Computed values

AlN3Sc2 (P-3m1), -1.5% (0001) biaxial strain / HSEsol / calculated band gap: 1.3 eV
At4Ca4Cl3F (I-42m) / r²SCAN+D3(BJ) / calculated band gap: 3.7 eV
SrPdSb (P63/mmc) / HSE03+SOC / calculated band gap: 0.0 eV
rhombohedral antimony telluride, under +2.4% shear between [11-20] and [0001] / LDA / calculated band gap: 0.0 eV; vs expt.: unstrained Sb2Te3 (R-3m): band gap = 0.28 eV
Li2Se5Sr2Th (C2/m) / r²SCAN+SOC / calculated band gap: 1.7 eV
Ag2SrGeCl6 (R3) / evGW0@PBEsol / calculated band gap: 4.9 eV
CdMg2Te5Zn2 (Imm2) / DD-r²SCANH / calculated band gap: 2.7 eV
KP2RbZn2 (P-3m1) / vdW-DF3-opt2 / calculated band gap: 0.8 eV
Nb2Ru (Fmmm) / HISS / calculated band gap: 0.0 eV
In2LaRh (Cmcm) / r2SCAN / calculated band gap: 0.0 eV
Cd2CuTi6 (Fmmm), +2.25% strain along the [010] axis, no transverse cell relaxation / r²SCAN-L / calculated band gap: 0.0 eV
monoclinic HfO2 (P21/c) / PBE0 / calculated band gap: 6.4 eV; vs expt.: band gap = 5.9 eV
Ag3AuTeSe (R3), -0.8% biaxial strain in the (0001) plane / HSE06 / calculated band gap: 0.9 eV
Cl4O4Sc3V (Fmm2) / HSE06+D3(BJ) / calculated band gap: 3.3 eV
BrCdS2Sb (C2/m) / revPBE0 / calculated band gap: 3.0 eV
Al3Co4In3Ni2 (I4/mmm) / PBEsol+SOC / calculated band gap: 0.0 eV
I3PZn3 (Pm), -3.6% strain along the [100] axis, no transverse cell relaxation / PBEsol / calculated band gap: 2.0 eV
Ga3Al2P4Sb (R3m) / r²SCANh / calculated band gap: 0.8 eV
InMg3Ni2Rh2 (Fmmm) / PBEsol / calculated band gap: 0.0 eV
LuO8TaTi2 (I-4m2) / HSE06 / calculated band gap: 4.3 eV
AsB5P2Sb2 (R3m) / HSE06 / calculated band gap: 1.0 eV
PbCdSn2Se4 (Pmmm) / mBEEF / calculated band gap: 0.0 eV
BaPbS2 (Pm), on the lattice of BaSnS2 / HSE06 / calculated band gap: 1.9 eV
SnGe6C (Cm) / BEEF-vdW / calculated band gap: 0.0 eV